r2SCAN+rVV10 predicts that trigonal NaLi₂Al₃Sb₂Te₂Br₂ in P3m1 has a density ρ of 3.76 g/cm3, a formation energy ΔE_cp relative to the most competing phases of 113 meV atom⁻¹, an E_coh of 3.26 eV/atom and a Fermi-level density of states of 0.20 per eV per atom. vdW-DF-cx gives hexagonal MoTe₂ a calculated bandgap energy of 0.7 eV. In experiments on it, the band gap is 0.96 eV (2H (alpha), 77 K, scanning tunneling spectroscopy). r2SCAN gives NiCr3Ru4(BO3)8 in R-3 a B_0 of 212 GPa. r2SCAN+rVV10 gives the trigonal CdIn₂As₂Te(011̄4) surface in P3m1 a surface formation energy of 0.6 J/m2. r2SCAN+rVV10 gives monoclinic Bi₃₁TcAs₁₆S₃₁Cl in Pm a B_0 of 38 GPa. HSE06 predicts that Ca2AlO3Cl in P4/nmm has a calculated bandgap energy of 5.7 eV. r2SCAN gives the tetragonal Ni₃Hg₂Al₂(001) surface in I4/mmm (non-spin-polarized) a surface formation energy of 0.6 J/m2. r2SCAN predicts that the (110) surface of Ba2Ca3B2C3N4 in Fmmm has a surface formation energy of 1.0 J/m2. an estimate of Ce³⁺'s light (PBEsol ΔSCF and a learned potential's force constants, scaled to measurement) gives Gd2O(CO3)2 in P321 (remark: in a strongly distorted host) an estimated Ce³⁺ 5d–4f photoluminescence (PL) energy of 3.35 eV. r2SCAN+rVV10, averaged at 300 K gives argutite (GeO₂) an average effective mass of holes of 1.37 m0. r2SCAN+U+rVV10 predicts that the monoclinic Mn₂Ti₂F₁₅(201) surface in P2₁ has a surface formation energy of 0.2 J/m2. r2SCAN gives Nb2Ru3Ge2 in R3m a calculated E_g (direct) of 0.89 eV. r2SCAN gives monoclinic Y₂Be₂SiO₇ in P2₁ a B_0 of 166 GPa. r2SCAN gives BeV2O6 in I41/acd a calculated bandgap energy of 2.9 eV. r2SCAN predicts that monoclinic NaLiSc₂Hf₄S₁₂ in C2/m has a density ρ of 4.44 g/cm3, a formation energy ΔE_cp relative to the most competing phases of 4 meV atom⁻¹ and an E_coh of 5.48 eV/atom. r2SCAN+rVV10 predicts that the (01-1) surface of Cs6NaPb5Br18 in P-1 (remark: perhaps lowered by a distortion) has a surface formation energy of 0.3 J/m2. r2SCAN predicts that KBa3CdAsS3 in R3m has a shear modulus of 15 GPa and a Young's modulus E of 39 GPa. r2SCAN+rVV10 gives hexagonal Nb₄W₉Se₂₆ in P6̄2c a net magnetic moment μ of 0.0 Bohr magnetons per atom. r2SCAN predicts that orthorhombic ReOsB₃ in Pnnm has a density ρ of 14.18 g/cm3, a formation energy ΔE_cp relative to the most competing phases of 11 meV atom⁻¹, an E_coh of 7.22 eV/atom and a Fermi-level density of states of 0.20 per eV per atom. r2SCAN gives orthorhombic ScAlO₃ in Pna2₁ a calculated bandgap energy of 5.1 eV. r2SCAN predicts that the orthorhombic RhIrP(001) surface in Pnma has a work function Φ of 5.0 eV. r2SCAN gives rhombohedral Cs₃Cu₃Sb₂O₈ in R3̄m an average volume per atom of 21 Å^3/atom. HSE06 gives triclinic CaY₁₅NiIn₁₅O₄₈ in P1 an average volume per atom of 13 Å^3/atom. r2SCAN gives tetragonal SiC₃ in I4̄2d a net magnetic moment μ of 0.0 Bohr magnetons per atom. r2SCAN+rVV10 predicts that BaTe in Pm-3m has an average volume per atom of 37 Å^3/atom. In the lab, BaTe (Fm-3m) shows a volume of 42.62 Å³/atom (diffraction). derived from HSE06, and from the study of doping limits (r2SCAN+rVV10, against HSE06's band edges) predicts that tetragonal Li₂TlZn₄GaS₈ in P4̄2m has a Fermi energy range ΔE_F between the two doping limits of 0.81 eV. r2SCAN gives the cubic Ca₃CdF₈(221) surface in Pm3̄m a surface formation energy of 0.6 J/m2. r2SCAN predicts that triclinic Be₂In₃Al₂Si₂N₉ in P1 (non-spin-polarized) has a density ρ of 5.12 g/cm3 and an E_coh of 5.09 eV/atom. optB86b-vdW gives monoclinic HfNb₂Te₉ in P2₁/m a ΔE_f of -0.4 eV/atom. r2SCAN+rVV10 gives cubic HgZn₃Se₄ in P4̄3m a ΔE_f of -0.7 eV/atom. r2SCAN gives tetragonal CaYSc₂SiAs in P4/nmm (remark: the magnetic order is undecided) a net magnetic moment μ of 0.3 Bohr magnetons per atom. r2SCAN predicts that cubic Ti₃Co₂₀B₆ in Fm3̄m has a ΔE_f of -0.3 eV/atom.